DFT (r2SCAN) predicts that Be4KLi2NaSb4 in No. 12 has an isotropically averaged refractive index n(λ → ∞) of 3.033.

DFT (r2SCAN) gives lithium gallium selenide in No. 156 a cell volume per atom of 23 Å^3/atom. In the lab, LiGaSe2 (Pna21) shows a volume of 22.98 Å³/atom (diffraction).